Simulation summary

With r2SCAN, we obtain for monoclinic PrY$_{3}$Zn$_{2}$ intermetallic in P2$_{1}$/m, monoclinic an atomic volume of 27 Å³/atom.

Calculations on Rb2Sn3O7 in Pnma with HSE06 yield an atomic volume of 15 Å³/atom.

Calculations on AuV2S4 in Imm2 with r2SCAN yield an atomic volume of 19 Å³/atom.

With HSE06, we obtain for rhombohedral lithium bismuth sulfide Li$_{3}$BiS$_{3}$ in R$\bar{3}$, rhombohedral an atomic volume of 20 Å³/atom.

Calculations on rhombohedral Ac$_{2}$Ge$_{2}$Te in R$\bar{3}$m, rhombohedral with r2SCAN+D4 yield an atomic volume of 30 Å³/atom.

With r2SCAN, we obtain for tetragonal Tm$_{2}$Ni$_{2}$Sn intermetallic in P4/mbm, tetragonal an atomic volume of 19 Å³/atom.

With r2SCAN, we obtain for Nb2OsB2 in P4/mnc an atomic volume of 12 Å³/atom.

Calculations on MgHgGe2P4 in I-4 with r2SCANh yield an atomic volume of 22 Å³/atom.

Calculations on triclinic Sr$_{3}$LaFe$_{2}$Ta$_{2}$O$_{12}$ in P1, triclinic with r2SCAN yield an atomic volume of 13 Å³/atom.

Calculations on monoclinic Cu$_{2}$HgSiTe$_{3}$S in Cm, monoclinic with r2SCAN+rVV10 yield an atomic volume of 25 Å³/atom.

With r2SCAN+rVV10, we obtain for monoclinic Zn$_{2}$Si$_{2}$AsP$_{3}$ in C2, monoclinic an atomic volume of 19 Å³/atom.

Calculations on Gd2Ni2Cl in P-6m2 with r2SCAN+rVV10 yield an atomic volume of 21 Å³/atom.

Calculations on orthorhombic niobium gallium carbide Nb$_{5}$GaC$_{2}$ in Immm, orthorhombic with r2SCAN yield an atomic volume of 15 Å³/atom.

With r2SCAN, we obtain for tetragonal SrSeO$_{4}$ in I4$_{1}$/a, tetragonal an atomic volume of 14 Å³/atom. In experiments on SrSeO4 (P21/c), the volume is 14.52 Å³/atom (diffraction).

With HSE06+D3, we obtain for Ag2SnTeSe2 in Cmc21 an atomic volume of 28 Å³/atom.

With r2SCAN+rVV10, we obtain for orthorhombic calcium scandium sulfide CaSc$_{2}$S$_{4}$ in Pnma, orthorhombic an atomic volume of 21 Å³/atom. Experiment gives it a volume of 20.63 Å³/atom (diffraction).

With r2SCAN+rVV10, we obtain for trigonal Al$_{2}$CS in P$\bar{3}$m1, trigonal an atomic volume of 15 Å³/atom.

Calculations on triclinic NaPTeO$_{5}$ in P$\bar{1}$, triclinic with r2SCAN yield an atomic volume of 13 Å³/atom.

Calculations on BiCd4O(BO3)3 in Cm with r2SCAN yield an atomic volume of 12 Å³/atom. In the lab, it shows a volume of 12.21 Å³/atom (293 K, diffraction).

Calculations on sodium lutetium germanate in Pnma with r2SCAN0 yield an atomic volume of 13 Å³/atom.

Calculations on rhombohedral Zr$_{2}$CN in R$\bar{3}$m, rhombohedral with r2SCAN yield an atomic volume of 13 Å³/atom.

With HSE06, we obtain for rhombohedral sodium actinium sulfide NaAcS$_{2}$ in R$\bar{3}$m, rhombohedral an atomic volume of 27 Å³/atom.

With r2SCAN+rVV10, we obtain for Ba2Al in C2/m an atomic volume of 47 Å³/atom.

With r2SCAN+rVV10, we obtain for monoclinic Ag$_{4}$HgGe$_{2}$S$_{7}$ in Cc, monoclinic an atomic volume of 22 Å³/atom. When Ag4HgGe2S7 (Cc) is measured, the volume is 22.32 Å³/atom (diffraction).